First-principles data

HSE06 predicts that Hg2Mg4Se3Te3 (P3m1, no. 156) has a calculated smallest direct gap of 0.305 eV.

HSE06 gives ScAlO3 (R-3) (at 4.5 GPa) a calculated smallest direct gap of 6.590 eV.

r2SCAN gives Sr3MgNb2O9 (P-3m1) a calculated smallest direct gap of 3.509 eV.

PBEsol predicts that lead hafnium oxide (PbHfO3) (P4mm, no. 99) (keeping the PbTiO3 lattice) has a calculated smallest direct gap of 2.537 eV. As measured, unstrained PbHfO3 (perovskite, Pbam) has a band gap of 3.4 eV (optical measurement).